First-principles data

DFT-LDA run on Al2In2N3Sb (space group Pmm2, orthorhombic) finished: electronic density of states near the Fermi level (within about 0.2 eV) = 0.209 states/eV per atom
GGA-PBEsol run on GaY2Lu3N6 (space group P-6m2, hexagonal) (remark: doubtful) finished: average electron effective mass = 0.44 mₑ
mBJ run on MoSrF6 (space group P312, trigonal), biaxial ε_∥ = +0.8%, (11-20) plane finished: largest on-site spin moment = 1.728 μB
GGA-PBEsol run on AlY2Si2 (space group Immm, orthorhombic), +1% biaxial strain in (001), no Poisson relaxation finished: calculated E_g = 0.00 eV
rigid-ion Morse (force field) run on ordered SrTi0.5Zr0.5O3 (space group C2/m, monoclinic) finished: average volume per atom = 13.1 Å³ per atom
GGA-PBEsol run on GaPd2La2As (space group P-6m2, hexagonal) finished: lowest ω_opt(Γ) (< 0 if imaginary) = -29.65 cm^-1
r²SCAN run on Ag5MgSr (space group I-4m2, tetragonal), -0.75% uniaxial deformation along [001] finished: unit-cell parameter a = 7.279 Å, c-axis length = 5.445 Å, mass per unit volume = 7.498 g cm⁻³, mean nearest-neighbour (NN) spacing = 2.840 Å, d_min(Sr–first shell) = 3.152 Å, maximum first-shell Sr–neighbour separation r_max = 3.375 Å
r²SCAN run on InCu2AgSe4 (space group I-42m, tetragonal) finished: average volume per atom = 23.7 Å³ per atom
HSE run on ThOsH6 (space group R-3m), +1% biaxial strain in the (10-10) plane finished: calculated lowest direct band-gap energy E_dir = 3.661 eV
HSE run on Ba4PoTe3 (space group Pm-3m, cubic) finished: hole effective mass (harmonic mean over directions) = 0.373 mₑ, modulus of rigidity (Hill average) = 17.17 GPa, polycrystalline Young's modulus (Hill) = 43.10 GPa, highest zone-center phonon frequency of the computed cell = 95.71 cm^-1, mixing enthalpy with respect to Fm-3m BaPo and Fm-3m BaTe = 3.015 meV/atom, Poisson's ratio (Voigt–Reuss–Hill average) = 0.256
r²SCAN run on Hf2LaKO6 (space group P4/mmm, tetragonal) finished: average volume per atom = 13.7 Å³ per atom
GGA-PBEsol run on SrHSI (space group P63mc) finished: average volume per atom = 28.7 Å³ per atom
MS-B86bl run on Al2LaSb (space group P4/mmm, tetragonal) (remark: doubtful) finished: average Fermi velocity = 6.075 10⁵ m/s
GGA-PBEsol run on Ca2SbBr (space group R-3m, rhombohedral) (remark: doubtful) finished: average ε_∞ = 7.235, polarization-averaged long-wavelength refractive index = 2.690
MACE-MPA-0 (machine-learned potential) run on ordered ScIn0.75Ga0.25O3 (space group P-1, triclinic) (remark: without LO-TO splitting) finished: maximum zone-center phonon frequency (no LO-TO splitting) = 627 cm^-1
HSE run on Cd2ZnTe3 (space group Imm2) finished: calculated E_g = 1.66 eV
GGA-PBEsol run on Ag2AuZr (space group I-4m2, tetragonal) finished: bulk modulus = 141 GPa
rVV10 run on MnCd2Cl6 (space group P-31m, trigonal) finished: formation energy per atom = -1.26 eV/atom
r²SCAN run on ordered LaAlSe1.5S0.5 (space group Pm, monoclinic) finished: average electron effective mass = 0.59 mₑ
r²SCAN run on KRbLaYTe4 (space group P2/m), -0.8% biaxial strain in the (001) plane finished: calculated lowest direct band-gap energy E_dir = 1.792 eV
GGA-PBEsol run on YTaGa (space group P4/nmm) (remark: doubtful) finished: intraband plasma frequency ω_p (E ∥ c) = 1.665 eV
HSE run on TlLi2PO4 (space group I-42m, tetragonal) finished: mass per unit volume = 5.144 g cm⁻³, mean nearest-neighbour (NN) spacing = 1.839 Å, unit-cell parameter a = 5.271 Å, c-axis length = 7.279 Å, mean bond length between the Li site and its 4 nearest neighbours = 2.159 Å
PET-OMat-S (machine-learned potential) run on Co2MnMg (space group P4/mmm, tetragonal), biaxial ε_∥ = -0.75%, (001) plane finished: strain-induced change in total energy = 1.131 meV/atom, average in-plane stress (tensile positive) = -1.868 GPa
GLLB-SC run on hexagonal zinc telluride (space group P6_3mc, hexagonal), biaxial ε_∥ = +1.2%, (0001) plane finished: calculated E_g = 1.94 eV [measured: ZnTe (P63mc): band gap 2.3 eV (nanostructure, micro-photoluminescence of single nanowires at room temperature)]
GGA-PBEsol run on PbSnSSe (space group R-3m) finished: formation energy per atom = -0.50 eV/atom
r²SCAN run on Pb3CaSe4 (space group Cmmm, orthorhombic) finished: average volume per atom = 28.8 Å³ per atom
GGA-PBEsol run on PdSc2Si2 (space group P4/mbm, tetragonal) finished: room-temperature resistivity = 42.9 uOhm cm
GGA-PBEsol run on BaAs (space group P-6m2, hexagonal) (remark: without LO-TO splitting) finished: maximum zone-center phonon frequency (no LO-TO splitting) = 188 cm^-1
mBEEF run on CoKTe2 (space group R3m, rhombohedral) finished: average electron effective mass = 0.38 mₑ
r²SCAN run on CdCu2GeS2Te2 (space group C2, monoclinic) finished: formation energy per atom = -0.35 eV/atom
PET-OMat-S (machine-learned potential) run on HfTiCu (space group I4mm), -3% uniaxial strain along [100] finished: strain-induced change in total energy = 6.572 meV/atom, uniaxial stress (tension positive) = -4.077 GPa
r²SCAN run on ordered MgS0.6Se0.2Te0.2 (space group Imm2, orthorhombic), shear strain of +2.25% between the [100] and [010] directions finished: mean nearest-neighbour (NN) spacing = 2.513 Å, d_min(Te–first shell) = 2.736 Å, maximum first-shell Te–neighbour separation r_max = 2.736 Å